Simulation summary

Co6Rh (C2/m) | DFT-r2SCAN | volume: 11.4 Å³ per atom
CaTl$_2$Bi$_2$ (P6$_3$/mmc) | DFT (LDA) | volume: 34.2 Å³ per atom
hafnium lead carbide MAX phase | PET-OMat-S (machine-learned potential) | volume: 18.2 Å³ per atom
Ti$_3$Ir$_2$NiZn$_2$Si (Amm2) | DFT-PBEsol | volume: 14.0 Å³ per atom
TiAu$_2$ (I4/mmm), (110) biaxial strain, ε = +0.75% | DFT-r2SCAN | volume: 17.1 Å³ per atom [observed: unstrained TiAu2 (I4/mmm): volume = 16.74 Å³/atom (diffraction)]
TiNbAl$_6$ (C2/m) | DFT-r2SCAN | volume: 15.7 Å³ per atom
CdSiSbAs (I2$_1$2$_1$2$_1$) | MACE-MPA-0 (machine-learned potential) | volume: 27.9 Å³ per atom
MgBeSnPbAs$_4$ (C2) | DFT-HSE06 | volume: 25.2 Å³ per atom
ordered W$_{0.25}$Mo$_{0.75}$ (P2/m) | EAM (force field) | volume: 15.8 Å³ per atom
PbNbNO$_2$ (P4/mmm), at 3 GPa | MACE-MPA-0 (machine-learned potential) | volume: 13.7 Å³ per atom
Hg$_3$PbTe$_4$ (Pm$\bar{3}$m) | DFT-r2SCAN | volume: 30.0 Å³ per atom
TaCuTe2 (P21/m) | DFT-r2SCAN | volume: 22.4 Å³ per atom